Compound, Space group, System, Method, Remark, Result, measured
monoclinic benzene (C6H6), P21/c, at 1 GPa, r2SCAN+D3(BJ), -, mean atomic volume 8 A^3/atom, "C6H6 (P21/c) at ambient pressure: volume 8.31 Å³/atom (120 K, diffraction)"
TiCrP, P-62m, -, PET-OMat-S (machine-learned potential), -, mean atomic volume 13 A^3/atom, volume 12.96 Å³/atom (diffraction)
tetragonal AuUSb2, P4/nmm, -, BEEF-vdW, not the ground state, "near-Fermi-level density of states (DOS, window half-width ≈ 0.2 eV) 1.499 states/eV per atom; spin polarization around the Fermi energy 85.63 %; largest atomic spin magnetic moment 2.481 Bohr magnetons", -
orthorhombic AlIn2As3, Imm2, -, mBJ, -, electron effective mass m* 0.09 m0, -
tetragonal InAg8, I4/mmm, -, PET-OMAD-S (machine-learned potential), -, wavenumber of the lowest-lying optical phonon at the Brillouin zone centre (negative if imaginary) 90.87 cm-1, -
NiNbGe2, P4/nmm, spins alternating (110) planes, PBEsol, "doubtful: the average over energy may be far from the value at the Fermi level itself, and can even change the other way", "near-Fermi-level density of states (DOS, window half-width ≈ 0.4 eV) 0.612 states/eV per atom", -
orthorhombic Al4Ga3As6Sb, Imm2, -, r2SCAN, -, harmonic average of the effective mass of holes over crystal directions 0.233 m0, -
tetragonal Al2Co3Ta, P4/mmm, -, PBEsol+DMFT, -, largest long-lived d-shell local moment in the paramagnetic state 0.143 Bohr magnetons; maximum instantaneous local moment of a d shell 1.394 Bohr magnetons; quasi-particle mass in units of the bare band mass 1.297, -
SnCsI2Br perovskite, P4/mmm, -, MACE-MPA-0 (machine-learned potential), -, polycrystalline transverse sound velocity 1.409 km/s; Debye temperature (elastic) 130.1 K, -
trigonal In3Au3Pt3Cu, P3m1, -, PBEsol, -, density 14.22 g/cm3; nearest-neighbor distance averaged over all atoms 2.671 Å; unit-cell edge length a 4.416 Å; unit-cell parameter c 10.96 Å; average nearest-neighbor distance at the 11-coordinate Pt site 2.825 Å, -
IrIn6O12, R-3, +1% uniaxial strain along [0001], MACE-MPA-0+D3(BJ) (machine-learned potential), -, total energy per atom referenced to zero strain 0.574 meV atom⁻¹; uniaxial stress (tension positive) 1.465 GPa, -
tetragonal GaCu2AuS4, I-42m, "(001) in-plane biaxial strain of +2%, no out-of-plane cell relaxation", AM05, -, "near-Fermi-level density of states (DOS, window half-width ≈ 0.2 eV) 0.667 states/eV per atom", -